CsAlF4 (P-62m, no. 189) | r²SCAN | cell volume per atom: 16.0 Å³ per atom; vs expt.: volume 16.12 Å³/atom (diffraction)
Ba2IrGa (Pmmn, no. 59) | r²SCAN | cell volume per atom: 32.0 Å³ per atom